DFT results

GaPSe4 (P-42c); DD-RSH-CAM; computed largest eigenvalue gap in the neighborhood of the Fermi level: 2.746 eV; computed energy gap between occupied and unoccupied states: 2.746 eV
Al7P2As5 (I-4m2), neutral P interstitial, 70-atom cell; r2SCAN+D4; computed largest eigenvalue gap in the neighborhood of the Fermi level: 0.761 eV; computed energy gap between occupied and unoccupied states: 0.761 eV
In8TeS2Se5, neutral Se-on-S antisite (site 2 of 2) in a sheet, 32-atom cell; r2SCAN+D3(BJ)-ATM; computed largest eigenvalue gap in the neighborhood of the Fermi level: 1.917 eV; computed energy gap between occupied and unoccupied states: 1.917 eV
Ni2GeO4 (Fd-3m); HSE06; computed largest eigenvalue gap in the neighborhood of the Fermi level: 3.789 eV; computed energy gap between occupied and unoccupied states: 3.789 eV; maximum spin magnetic moment on a single atom: 1.740 μ_B [lab value: ordered moment = 2.2 μB (cubic, for Ni, 4.2 K)]
monoclinic Al₇P₄As₃ (No. 5); M08-SO; computed largest eigenvalue gap in the neighborhood of the Fermi level: 4.079 eV; computed energy gap between occupied and unoccupied states: 4.079 eV
ScZn2BiO6 (R3), neutral Sc vacancy, 40-atom cell; r2SCAN50 (remark: doubtful); computed largest eigenvalue gap in the neighborhood of the Fermi level: 3.976 eV
ilmenite nickel(II) titanate; DD-RSH-CAM (remark: not the ground state); computed largest eigenvalue gap in the neighborhood of the Fermi level: 5.118 eV; computed energy gap between occupied and unoccupied states: 5.118 eV; maximum spin magnetic moment on a single atom: 1.836 μ_B [lab value: ordered moment = 2.2 μB (trigonal, for Ni, 4.2 K)]
tetragonal CsAgCdTe₂ (No. 119), Bi(Te) defect, 10% Bi; HSE06; computed largest eigenvalue gap in the neighborhood of the Fermi level: 0.830 eV; computed energy gap between occupied and unoccupied states: 0.653 eV; net spin magnetisation per cell: 1 μ_B; maximum spin magnetic moment on a single atom: 0.285 μ_B
trigonal Hf₂SnSSe₅ (No. 156), neutral V(Se) defect (site 3 of 5), 36-atom cell; r2SCAN+rVV10; computed largest eigenvalue gap in the neighborhood of the Fermi level: 0.459 eV; computed energy gap between occupied and unoccupied states: 0.459 eV
rhombohedral perovskite BiAlO₃; DD-r2SCANH; computed largest eigenvalue gap in the neighborhood of the Fermi level: 4.861 eV; computed energy gap between occupied and unoccupied states: 4.861 eV
rhombohedral MgCr₃VS₈ (No. 160), Sn(Cr) defect, 1 in 6; HSE06; computed largest eigenvalue gap in the neighborhood of the Fermi level: 1.066 eV; computed energy gap between occupied and unoccupied states: 1.066 eV; net spin magnetisation per cell: 16 μ_B; maximum spin magnetic moment on a single atom: 3.052 μ_B
ZnMo2O7 (P21), W substituting for Mo (site 1 of 2), 25% W; HISS+SOC; computed largest eigenvalue gap in the neighborhood of the Fermi level: 6.207 eV; computed energy gap between occupied and unoccupied states: 6.207 eV
tetragonal ordered Hg₀.₅Zn₀.₅Se₀.₇₅Te₀.₂₅ (No. 115), neutral Hᵢ defect, 32-atom cell; HSE06; computed largest eigenvalue gap in the neighborhood of the Fermi level: 0.659 eV; computed energy gap between occupied and unoccupied states: 0.000 eV
rhombohedral Sb₂Se₂Te (No. 160); r²SCAN; computed largest eigenvalue gap in the neighborhood of the Fermi level: 0.584 eV; computed energy gap between occupied and unoccupied states: 0.584 eV
clinopyroxene NaInGe₂O₆, neutral V(O) defect (3-fold site), 40-atom cell; r2SCAN+D3(BJ); computed largest eigenvalue gap in the neighborhood of the Fermi level: 2.933 eV; computed energy gap between occupied and unoccupied states: 2.933 eV
triclinic SrBiBS₄ (No. 2), neutral V(Sr) defect, 28-atom cell; HSE12s; computed largest eigenvalue gap in the neighborhood of the Fermi level: 2.351 eV; computed energy gap between occupied and unoccupied states: 2.351 eV
triclinic Cd₃Zn₃SeTe₅ (No. 1), In(Cd) defect (site 2 of 3), 1 in 6; LDA; computed largest eigenvalue gap in the neighborhood of the Fermi level: 0.226 eV; computed energy gap between occupied and unoccupied states: 0.000 eV
cubic PtGeTe (No. 198), neutral V(Ge) defect, 24-atom cell; HSE06; computed largest eigenvalue gap in the neighborhood of the Fermi level: 0.429 eV; computed energy gap between occupied and unoccupied states: 0.429 eV
CaV2O6 (C2/m), In substituting for V, 1 in 6; PBEsol; computed largest eigenvalue gap in the neighborhood of the Fermi level: 2.247 eV; computed energy gap between occupied and unoccupied states: 0.034 eV
tetragonal NaMg₂AlS₄ (No. 121); HSE06; computed largest eigenvalue gap in the neighborhood of the Fermi level: 4.460 eV; computed energy gap between occupied and unoccupied states: 4.460 eV
CuAlSSe (I212121), Ga substituting for Al, 1 in 8; PBEsol; computed largest eigenvalue gap in the neighborhood of the Fermi level: 1.155 eV; computed energy gap between occupied and unoccupied states: 1.155 eV
trigonal ordered In₀.₅Ga₀.₅Se₀.₅Te₀.₅ (No. 156); B1WC (remark: doubtful); computed largest eigenvalue gap in the neighborhood of the Fermi level: 0.801 eV; computed energy gap between occupied and unoccupied states: 0.801 eV
tetragonal ZnHfN₂ (No. 122); r²SCAN; computed largest eigenvalue gap in the neighborhood of the Fermi level: 2.549 eV; computed energy gap between occupied and unoccupied states: 2.549 eV
ilmenite-type ZnSiO3 (R-3), As substituting for Si, 1 in 8; HSE12s; computed largest eigenvalue gap in the neighborhood of the Fermi level: 3.262 eV; computed energy gap between occupied and unoccupied states: 1.263 eV; net spin magnetisation per cell: 1 μ_B; maximum spin magnetic moment on a single atom: 0.262 μ_B
Mg3Hg2ZnTe6 (P3m1), Ca substituting for Mg (site 3 of 3), 1 in 9; B3LYP; computed largest eigenvalue gap in the neighborhood of the Fermi level: 1.321 eV; computed energy gap between occupied and unoccupied states: 1.321 eV
double perovskite Sr₂InSbO₆, S(O) defect (site 3 of 3), 1 in 24; PBEsol; computed largest eigenvalue gap in the neighborhood of the Fermi level: 1.669 eV; computed energy gap between occupied and unoccupied states: 1.669 eV [lab value: undoped Sr2InSbO6 (P21/c): band gap = 4.2 eV (powder, diffuse reflectance)]
trigonal ordered SnS₁.₂Se₀.₈ (No. 164); HSE06+D3(BJ); computed largest eigenvalue gap in the neighborhood of the Fermi level: 1.239 eV; computed energy gap between occupied and unoccupied states: 1.239 eV [lab value: SnS1.2Se0.8 (alloy, P-3m1): optical gap = 1.71 eV (300 K, piezoreflectance)]
YSc3Al2N6 (P2/m), neutral Y-on-Sc antisite (site 2 of 2), 24-atom cell; BLYP; computed largest eigenvalue gap in the neighborhood of the Fermi level: 0.378 eV; computed energy gap between occupied and unoccupied states: 0.378 eV
BiGaSe3 (P-1); HSE06; computed largest eigenvalue gap in the neighborhood of the Fermi level: 0.992 eV; computed energy gap between occupied and unoccupied states: 0.992 eV
rhombohedral platinum diselenide (No. 166); HSE06; computed largest eigenvalue gap in the neighborhood of the Fermi level: 0.410 eV; computed energy gap between occupied and unoccupied states: 0.410 eV [lab value: PtSe2 (1T, P-3m1): band gap = 0.62 eV (film, bilayer, scanning tunneling spectroscopy)]
triclinic ordered ReSe₀.₅Te₁.₅ (No. 2), neutral Oᵢ defect, 36-atom cell; r2SCAN+rVV10; computed largest eigenvalue gap in the neighborhood of the Fermi level: 0.678 eV; computed energy gap between occupied and unoccupied states: 0.678 eV
orthorhombic BaSrTa₂O₇ (No. 71), F(O) defect (site 4 of 5), 1 in 28; HSE06; computed largest eigenvalue gap in the neighborhood of the Fermi level: 3.479 eV; computed energy gap between occupied and unoccupied states: 0.000 eV